First-principles data

r2SCAN run on Ti6O in P-31m finished: modulus of rigidity (G) = 70 GPa, modulus of elasticity = 181 GPa
r2SCAN run on MgV2O5 in Cmcm, (011) facet finished: surface energy γ = 0.78 J/m2
HSE06 run on BaTa2O6 in Fm-3m finished: calculated smallest direct gap = 3.45 eV, calculated band gap including spin-orbit coupling = 3.32 eV, theoretical density = 7.84 g cm⁻³, energy above the lowest-energy combination of other phases = 83 meV per atom [measured: BaTa2O6 (hexagonal, P6/mmm): density 7.65 g/cm³ (experimental density); BaTa2O6 (orthorhombic): band gap 4.1 eV; BaTa2O6 (tetragonal, P4/mbm): band gap 3.8 eV]
r2SCAN run on Hf2TcGa2 in Pbam finished: theoretical density = 11.50 g cm⁻³, energy above the lowest-energy combination of other phases = -6 meV per atom, cohesive energy (E_coh) = 5.51 eV per atom, DOS at EF = 0.37 per eV per atom
r2SCAN+rVV10 run on NaPaO3 in Pnma finished: modulus of rigidity (G) = 57 GPa, modulus of elasticity = 141 GPa
HSE06 run on CaC2 in I4/mmm finished: calculated smallest direct gap = 3.70 eV
r2SCAN+rVV10 run on CsAsF6 in R-3, (11-20) surface finished: electron affinity at the semilocal level = 3.10 eV, ionization potential (semilocal DFT) = 9.88 eV
HSE06 run on TlCd(NO2)3 in R3 finished: calculated electronic band gap = 3.78 eV
rev-vdW-DF2 run on CdAlSbTe in R3m finished: net magnetic moment μ = 0.00 μ_B/atom
RPBE run on Y4ZrN5 in I4/m, (001) facet finished: RPBE molecular adsorption energy of NH3 = -0.41 eV
r2SCAN run on Zr3TaN2 in Cmcm, (110) facet finished: electron work function = 4.01 eV
r2SCAN run on Hf7ZrO16 in P-1, (-311) surface finished: surface energy γ = 1.45 J/m2
r2SCAN run on Mn2Al3Si2 in Cm finished: theoretical density = 4.45 g cm⁻³, energy above the lowest-energy combination of other phases = 130 meV per atom, cohesive energy (E_coh) = 3.94 eV per atom, DOS at EF = 0.28 per eV per atom
r2SCAN run on Bi16FeSn15O56 in P-1 finished: theoretical density = 8.37 g cm⁻³
r2SCAN+rVV10 run on PN9S in P2_1/c, (111) facet finished: surface energy γ = 0.12 J/m2
r2SCAN run on UMoSi in Pnma, (101) facet finished: electron work function = 3.00 eV
r2SCAN run on Ta3AlC2 MAX phase, (10-10) facet finished: electron work function = 3.88 eV
r2SCAN run on Zr3O in R32 finished: volume per atom = 18.0 Å³/atom [measured: Zr3O (R-3c): volume 17.83 Å³/atom (diffraction)]
r2SCAN run on Sc2InSe4 in Cmcm finished: bulk elastic modulus = 58 GPa
r2SCAN run on TaNbW in Fmm2, (001) facet finished: r2SCAN-calculated energy of nondissociative adsorption of H2O = -0.65 eV
PBEsol run on Pb7MnZr8O24 in Pm finished: volume per atom = 13.8 Å³/atom
HSE06 run on CuZnGaSe3 in Cm finished: formation energy from the elements = -0.70 eV per atom
HSE06 run on α-Cd3TeO6 finished: calculated smallest direct gap = 2.38 eV
DD-r2SCANH with spin-orbit coupling run on Sr3Pb2MgO8 in Pm finished: calculated electronic band gap = 3.34 eV